DFT results

1. Ti3Ru2NiGa2Al in Amm2: DFT (r2SCAN) a 3.065 angstrom, b lattice parameter 12.14 angstrom, unit-cell edge length c 7.032 angstrom, density 7.245 g cm⁻³, mean nearest-neighbor separation 2.526 angstrom, mean separation ⟨d⟩ between titanium and its 13 closest neighbors 2.824 angstrom
2. ordered Cd₀.₅Zn₀.₅S₀.₅Se₀.₅ in Pmm2: hybrid DFT (HSE06) theoretical maximum gap around the Fermi energy 2.034 eV, theoretical E_LUMO − E_HOMO 2.034 eV; vs measured: Cd0.5Zn0.5S0.5Se0.5 (wurtzite, P63mc): band gap 2.45 eV (film, 300 K, optical transmission)
3. TaMo in Pmmm: DFT (r2SCAN) density of states N(E) averaged over approximately EF ± 0.2 eV 0.619 states/eV per atom
4. Ti₂Ga in I4/mmm, tungsten-on-titanium substitution, 1 out of 18: DFT-PBEsol substitution energy 0.66 eV
5. SnGeSi₄ in P-3m1: revTPSS density of states N(E) averaged over approximately EF ± 0.4 eV 0.125 states/eV per atom
6. Ti₃Co₂Cu₃ in P-62m, palladium-on-copper substitution, 1 out of 9: r2SCAN+SOC (remark: doubtful: it includes the strain energy of another functional's geometry) substitution energy -0.95 eV
7. Ba3SrMg4 in P4/mmm, neutral Ba vacancy (14-fold site), 32-atom cell, from the pure elements: DFT (r2SCAN) formation energy E_f 1.63 eV
8. C11b MoGe₂, lead-on-molybdenum substitution, 20% Pb-doped: optB88-vdW density of states N(E) averaged over approximately EF ± 0.4 eV 0.465 states/eV per atom